Calculated properties

[r²SCAN] HfW2Si2C5 (R3m): atomic volume = 12.5 A^3/atom
[SG4] Sc₆FeZn₅ (Immm, orthorhombic): density of states within about 0.4 eV of the Fermi energy = 0.713 states/eV per atom
[PET-MAD-S 1.6 (machine-learned potential)] Rb₂NbI₆ (Fm3̄m, cubic): G_VRH = 5.51 GPa, E_Hill = 14.37 GPa, C11 = 16.31 GPa, C12 = 10.07 GPa, C44 = 8.07 GPa, Poisson's ratio νH in the Hill approximation = 0.303
[r2SCAN-L] Ru₂CoPt₄Cu (P4/mmm, tetragonal), -0.5% biaxial strain in the (001) plane: theoretical band-gap energy = 0.00 eV
[GGA-PBEsol] Y4Au3Zn (P4/mmm), -1% biaxial strain in the (001) plane: density of states within about 0.2 eV of the Fermi energy = 0.670 states/eV per atom, E(ε) − E(0) = 1.673 meV per atom, mean in-plane stress σ∥ (positive = tensile) = -1.216 GPa
[GGA-PBEsol] KNaZn₃O₄ (Cm, monoclinic), +2.25% biaxial strain in the (001) plane, other dimensions held (remark: doubtful): hole effective mass mh* harmonically averaged over directions = 1.039 m0
[DFT-LDA] MgZrZn (P4/nmm, tetragonal): density of states within about 0.2 eV of the Fermi energy = 0.582 states/eV per atom
[DFT-LDA] InSiS₃ (P3̄1m, trigonal), +2% uniaxial strain along [1-100]: theoretical band-gap energy = 1.11 eV
[TM] gamma''-NbNi₃ (I4/mmm, tetragonal), -0.75% biaxial strain in the (001) plane: density of states within about 0.2 eV of the Fermi energy = 0.416 states/eV per atom, mean Fermi speed = 4.017 10⁵ m/s
[r²SCAN] Zr2NiSi (P-1): ρ = 6.431 g/cm³, average nearest-neighbour interatomic distance = 2.517 Å
[HSE] Sn₂ZnBi₂ (I4/mmm, tetragonal): atomic volume = 29.2 A^3/atom
[TASK] PbHOBr (P6₃mc, hexagonal) (remark: doubtful): effective mass of electrons = 0.55 m0
[EAM (force field)] TaCu (Cmcm, orthorhombic) (remark: doubtful: it relaxed to a cell whose proportions differ from the given one's by over 8%): atomic volume = 14.3 A^3/atom
[GGA-PBEsol] PtCuGaZn (F-43m) (remark: without LO-TO splitting): maximum zone-center phonon frequency (no LO-TO splitting) = 179 1/cm
[HSEsol] Sr₂CaMgCl₈ (Immm, orthorhombic): theoretical band-gap energy = 5.97 eV
[HSE] cubic perovskite BaSiO3 (Pm-3m): effective mass of electrons = 0.26 m0
[GGA-PBEsol] Sn₂TeO₅ (P4̄2₁c, tetragonal): Debye temperature from elastic constants = 218.1 K
[DFT-LDA] Ru2Al3 (I4/mmm), -0.5% biaxial strain in the (001) plane: theoretical band-gap energy = 0.00 eV
[rSCAN] MnGaGe (P4/nmm), +3.6% biaxial strain in the (001) plane, other dimensions held: density of states within about 0.2 eV of the Fermi energy = 0.531 states/eV per atom, spin polarisation in the vicinity of the Fermi level = -29.26 %, largest local spin magnetic moment μ_spin = 3.246 μ_B; vs observed: unstrained MnGaGe (Cu2Sb type, P4/nmm): ordered moment = 1.66 μB (for Mn, M(I) site)
[WC] Cs₂K₂ZnBi₂ (R3̄m, rhombohedral): theoretical band-gap energy = 0.57 eV
[r2SCAN+D3(BJ)] PdNb2S6 (C2/m): atomic volume = 19.3 A^3/atom
[DFT-LDA] ScAu₂Zn (Fm3̄m, cubic): atomic volume = 16.5 A^3/atom
[HISS] Mn2SeTe (P3m1) (remark: not the ground state): atomic volume = 29.7 A^3/atom
[PET-MAD-S 1.6 (machine-learned potential)] ZrPt2Se5Te (Cm) (remark: doubtful: it includes the strain energy of another functional's geometry): enthalpy of formation = -0.73 eV per atom
[HSE] CaAuO₂ (Cmmm, orthorhombic), on the lattice of SrAuO2 (remark: doubtful): theoretical lowest direct bandgap = 0.538 eV
[WC] CaGeTe₂ (Fd3̄m, cubic): median photon energy hν for optical transitions = 3.103 eV
[GGA-PBEsol] PtCoAl (P6̄2m, hexagonal): magnetic moment per atom = 0.38 μ_B/atom
[SCAN+rVV10] Cu₂ZnSnS₄ (Pmc2₁, orthorhombic) (remark: doubtful: the gap is so narrow that the bands may be crossed or inverted): theoretical band-gap energy = 0.02 eV
[PET-OMat-S (machine-learned potential)] Fe₂Ni₇ (P6̄2m, hexagonal): G_VRH = 66.79 GPa, E_Hill = 179.7 GPa, C11 = 323.9 GPa, C12 = 157.0 GPa, C13 = 106.5 GPa, C33 = 351.1 GPa
[GGA-PBEsol] URh2Si2 (I4/mmm): density of states within about 0.4 eV of the Fermi energy = 1.465 states/eV per atom, largest local spin magnetic moment μ_spin = 1.597 μ_B; vs observed: ordered moment = 1.96 μB (for U, at 4.2 K, by neutron diffraction, on a polycrystal)
[HSE] Si₂PN₃ (P2₁, monoclinic), on the lattice of Ge2PN3: theoretical band-gap energy = 2.72 eV
[HSE] Sc₅AgS₈ (F4̄3m, cubic), +1% biaxial strain in the (111) plane: atomic volume = 22.3 A^3/atom